We ran LDA on GeInSbSe (space group P3m1) and found that its bulk modulus B is 35 GPa.
When rutile GeO2 ((110) plane strained biaxially by -2.25%) is calculated with TPSSh, the calculated energy band gap is 3.63 eV. When unstrained GeO2 (rutile, P42/mnm) is measured, the band gap is 4.68 eV (10 K, optical absorption).
When rhombohedral RbAg2RhF6 (space group R-3) is calculated with r2SCANh, the calculated energy band gap is 3.24 eV.
When monoclinic ordered Cd0.5Hg0.5S0.5Te0.5 (space group Cm) (+2.4% [010]/[001] shear strain) is calculated with r2SCAN, the frequency of the lowest Γ-point optical mode (negative values denote imaginary frequencies) is 18.98 cm⁻¹.
When tetragonal ordered Sc0.5Al0.5N (space group P4/mmm) ((001) plane strained biaxially by -2.4%) is calculated with r2SCAN, the elastic strain energy is 18.82 meV/atom and the avg. in-plane stress (+ = tension) is -12.99 GPa.
We ran PET-OMat-S (machine-learned potential) on rhombohedral ordered LiMg0.5Cd0.5N (space group R3m) and found that its frequency of the lowest Γ-point optical mode (negative values denote imaginary frequencies) is 156.8 cm⁻¹, its lattice thermal conductivity at room temperature, averaged over x, y and z is 3.639 W/m-K, its basal-plane (⊥ c) lattice thermal conductivity at room temperature is 3.502 W/m-K, its lattice contribution to the c-axis thermal conductivity at room temperature is 3.912 W/m-K and its average lattice thermal conductivity of the isotopically pure crystal at room temperature is 3.739 W/m-K.
We ran PET-OMAD-S (machine-learned potential) on HfZrC2 (space group P4/mmm) and found that its elastic constant C44 is 115.0 GPa, its polycrystalline Poisson's ratio ν (Hill average) is 0.231, its longitudinal wave velocity of the polycrystalline aggregate is 6.563 km/s, its polycrystalline shear wave velocity is 3.883 km/s and its Debye temperature (elastic) is 552.0 K.
When orthorhombic B4PAsSb2 (space group Amm2) is calculated with LDA, the calculated energy band gap is 0.75 eV.
We ran LDA on rhombohedral ordered Sn0.2Ge0.8Se0.8Te0.2 (space group R3m) and found that its frequency of the lowest Γ-point optical mode (negative values denote imaginary frequencies) is 43.25 cm⁻¹.
We ran r2SCAN on Ga3BAs2Sb2 (space group Pmm2) and found that its frequency of the lowest Γ-point optical mode (negative values denote imaginary frequencies) is 54.22 cm⁻¹.
We ran MS2 on tetragonal YRhGe3 (space group I4mm) and found that its density of states N(E) averaged over approximately EF ± 0.2 eV is 0.291 states/eV per atom.
We ran HSE06 on tetragonal TiFe3Al2 (space group P4/mmm) and found that its density of states N(E) averaged over approximately EF ± 0.2 eV is 0.160 states/eV per atom, its near-EF spin polarization is -13.00 % and its largest atomic spin magnetic moment is 2.603 Bohr magnetons.
When CdPb4S5 (space group Immm) is calculated with PET-OMAD-S (machine-learned potential) (remark: without LO-TO splitting), the highest phonon wavenumber at q = 0 (without LO–TO splitting) is 233 cm⁻¹.
When orthorhombic Zr2MnB4 (space group Immm) is calculated with PBEsol, the net magnetic moment μ is 0.23 μ_B/atom.
We ran PBEsol on tetragonal TaNb2Rh3 (space group P4/mmm) and found that its basal-plane ρλ is 5.915 10⁻¹⁶ Ω m², its ρ0 × λ (∥ c) is 6.689 10⁻¹⁶ Ω m², its polycrystalline Poisson's ratio ν (Hill average) is 0.340, its longitudinal wave velocity of the polycrystalline aggregate is 5.494 km/s, its polycrystalline shear wave velocity is 2.706 km/s and its Debye temperature (elastic) is 363.9 K.
When rhombohedral Ba3P2S8 (space group R-3m) is calculated with r2SCAN+D3(BJ)-ATM (remark: without LO-TO splitting), the highest phonon wavenumber at q = 0 (without LO–TO splitting) is 573 cm⁻¹.
We ran TASK on YPO2S (space group P3m1) (remark: doubtful) and found that its average electron effective mass is 1.11 m0.
We ran MS-PBEl on Mo2B (space group P-31m) and found that its V/N is 13.0 Å3/atom. As measured, Mo2B (I4/mcm) has a volume of 12.15 Å³/atom (diffraction).
When tetragonal ordered CuGa0.5Al0.5S2 (space group I-4) is calculated with HSE06, the mass density is 3.884 g/cc, the mean nearest-neighbour (NN) spacing is 2.284 angstrom, the lattice parameter a is 5.354 angstrom, the lattice parameter c is 10.50 angstrom and the mean bond length at the S site for 4-fold coordination is 2.304 angstrom.
When rhombohedral LaH2Br (space group R-3m) (pressure: 6 GPa) is calculated with HISS, the calculated energy band gap is 3.66 eV.
When trigonal CrZrAs2 (space group P-3m1) is calculated with HSE06, the density of states N(E) averaged over approximately EF ± 0.4 eV is 0.346 states/eV per atom, the max. Γ phonon freq. (computed cell) is 268.7 cm⁻¹ and the largest atomic spin magnetic moment is 3.360 Bohr magnetons.
When trigonal HfSn2S3Se3 (space group P3m1) is calculated with rVV10, the elastic constant C13 is 14.80 GPa, the elastic constant C33 is 35.98 GPa, the elastic constant C44 is 9.32 GPa and the polycrystalline Poisson's ratio ν (Hill average) is 0.261.
We ran r2SCAN+rVV10 on monoclinic HPbSeCl (space group C2/m) and found that its E_form is -0.67 eV per atom.
We ran TPSS on tetragonal CsCl2 (space group I4/mmm) (uniaxial strain ∥ [100]: -1%) and found that its calculated minimum vertical band gap is 2.587 eV.